Computed values

Q: What does PBEsol give for ZrMnGe (zirconium manganese germanide) [I4/mmm] (+0.75% uniaxial strain along [001])?
A: The net magnetization is 0.6 μB per atom.

Task: estimate the r²SCAN result for BaCrPO6 [P312].
Answer: net magnetization 0.1 μB per atom

Task: estimate the PBEsol result for Ta5Fe intermetallic [Cmmm] (spins ferromagnetic).
Answer: net magnetization 0.0 μB per atom

Task: estimate the HSE06 result for MnCoGe (manganese cobalt germanide) [P6_3/mmc] (-2.25% uniaxial strain along [11-20], other dimensions held).
Answer: net magnetization 1.5 μB per atom
In experiments on MnCoGe (hexagonal Ni2In-type, P63/mmc), the saturation moment per atom is 0.9267 μB (literature measurement).